Simulation summary

* PtSnV2Se8 in P3m1, -2% biaxial strain in the (0001) plane: rev-vdW-DF2 average volume per atom 22 Å3/atom
* 2H-copper gallium oxide, (0001)-plane biaxial strain: +3%, cell clamped out of plane: PBEsol (remark: doubtful) directionally averaged hole effective mass (harmonic mean) 3.274 m₀
* trigonal MgCdZn$_{2}$S$_{4}$ in #156, uniaxial strain ∥ [11$\bar{2}$0]: -0.75%: PBE+D3(BJ)+U computed direct gap E$_{g}$,dir 1.873 eV
* orthorhombic TaNbO$_{5}$ in #26, biaxial ε$_{∥}$ = +3%, (010) plane: r2SCAN (remark: doubtful) directionally averaged hole effective mass (harmonic mean) 4.923 m₀
* tetragonal Au$_{2}$Sb in #129, at the lattice parameters of Zn$_{2}$Sb: PBEsol electronic DOS in a window of about ±0.2 eV centered on the Fermi energy 0.393 states/eV per atom
* monoclinic hafnium tetrachloride in #13, uniaxial strain ∥ [001]: +0.5%: PBE+D3(BJ) maximum first-shell Cl–neighbour separation r$_{max}$ 2.646 Å, average lateral strain -0.130 %
* Mg2Zn3O5 in Cm, -1% biaxial strain in the (001) plane: PBE E$_{strained}$ − E$_{unstrained}$ 1.195 meV/atom, mean biaxial stress (tension positive) -1.454 GPa
* monoclinic AsGaY$_{2}$N$_{4}$ in #6: LDA average volume per atom 15 Å3/atom
* orthorhombic tungsten monoboride: r2SCAN average volume per atom 10 Å3/atom; vs experimental value: WB (I41/amd): volume = 10.27 Å³/atom (diffraction)
* monoclinic Sn$_{3}$GeO$_{4}$ in #8: rev-vdW-DF2 average volume per atom 17 Å3/atom
* orthorhombic Au$_{5}$CuSn$_{2}$ in #25: PBEsol crystal density 14.79 g/cm³, average nearest-neighbor distance 2.776 Å, a 4.480 Å, cell length b 6.001 Å, c-axis lattice parameter 5.368 Å, mean Au-site bond distance (CN = 12) 2.952 Å
* monoclinic GaAl$_{3}$As$_{4}$ in #6, under +2.25% shear between [001] and [100]: MACE-MPA-0+D3(BJ) (machine-learned potential) E$_{strained}$ − E$_{unstrained}$ 0.980 meV/atom, shear component of the stress tensor 0.609 GPa
* InGaSb2 in P3m1, -2.4% uniaxial strain along [11-20]: PBEsol a 4.446 Å, c-axis lattice parameter 7.364 Å, crystal density 5.734 g/cm³, average nearest-neighbor distance 2.683 Å, distance from gallium to the closest atom in its first coordination shell 2.652 Å, maximum first-shell Ga–neighbour separation r$_{max}$ 2.698 Å
* HfSnS3Se in P3m1: PBE+D3(BJ) E$_{form}$ -1.1 eV per atom
* orthorhombic SrCaRu$_{2}$O$_{6}$ in #44, uniaxial strain ∥ [100]: -1.5%: SevenNet-l3i5 (machine-learned potential) average volume per atom 12 Å3/atom
* trigonal AgCuSn$_{2}$ in #156: PBEsol crystal density 8.418 g/cm³, average nearest-neighbor distance 2.734 Å, a 3.213 Å, c-axis lattice parameter 9.023 Å, mean Sn-site bond distance (CN = 12) 3.170 Å
* rhombohedral SnBiSbS$_{4}$ in #160, at the lattice parameters of SnBiSbSe$_{4}$: r2SCAN+rVV10 electronic DOS in a window of about ±0.2 eV centered on the Fermi energy 0.464 states/eV per atom
* HfTi2VO8 in Cm: PBE a 12.44 Å, cell length b 3.838 Å, c-axis lattice parameter 6.665 Å, crystal density 4.940 g/cm³, average nearest-neighbor distance 1.878 Å, lattice parameter β (conventional cell) 106.8 deg
* cubic lithium oxide in #224: LDA (remark: without LO-TO splitting) highest optical phonon frequency at Γ 782 cm-1; vs experimental value: Li2O (antifluorite, Fm-3m): highest zone-centre phonon = 520 cm⁻¹ (powder, Raman spectroscopy)
* trigonal WSSe in #164, uniaxial strain ∥ [11$\bar{2}$0]: +1.5%: PBE+D3(BJ) average volume per atom 19 Å3/atom
* B2 YRh in #221: PBEsol a 3.382 Å, crystal density 8.237 g/cm³, average nearest-neighbor distance 2.929 Å, distance from yttrium to the closest atom in its first coordination shell 2.929 Å, maximum first-shell Y–neighbour separation r$_{max}$ 2.929 Å; vs experimental value: a = 3.41 Å (CsCl type, 298 K)
* tetragonal ScPtNiSi$_{2}$ in #107: MACE-MPA-0 (machine-learned potential) E$_{form}$ -0.8 eV per atom
* Sr2HfZrO6 in P21/c, +0.8% biaxial strain in the (001) plane: PBE conduction-band effective mass 0.68 m₀
* monoclinic Mg$_{2}$ZnO$_{3}$ in #12, biaxial ε$_{∥}$ = -3%, (001) plane: PBEsol E$_{strained}$ − E$_{unstrained}$ 19.56 meV/atom, mean biaxial stress (tension positive) -11.38 GPa
* HfNbO4 in Pc, no. 7: PBE (remark: doubtful: it includes the strain energy of another functional's geometry) E$_{form}$ -2.9 eV per atom
* monoclinic Tb$_{2}$CrMnO$_{6}$ in #14: PBE+U E$_{form}$ -3.1 eV per atom
* monoclinic ScCu$_{2}$InO$_{4}$ in #12, uniaxial strain ∥ [001]: +1.5%: r2SCAN (remark: doubtful) directionally averaged hole effective mass (harmonic mean) 3.756 m₀
* hexagonal Zr$_{3}$Fe$_{4}$Sb$_{2}$ in #189: PBEsol E$_{form}$ -0.4 eV per atom
* orthorhombic CePtSi$_{2}$ in #63: PBE spin polarisation near the Fermi level 53.98 %, highest spin moment of any atom 0.341 Bohr magnetons; vs experimental value: ordered moment = 0.45 μB (for Ce, averaged over a spin-density wave, at 0.3 K, by neutron diffraction, on a polycrystal)
* trigonal ScAlBN$_{3}$ in #156: MS2 computed E$_{g}$ 2.9 eV
* WGe in P-6m2: WC+SOC electronic DOS in a window of about ±0.2 eV centered on the Fermi energy 0.287 states/eV per atom, ⟨v$_{F}$⟩ 4.621 10⁵ m/s
* cubic YPdIn in #216: PET-MAD-S 1.6 (machine-learned potential) bulk modulus B 76 GPa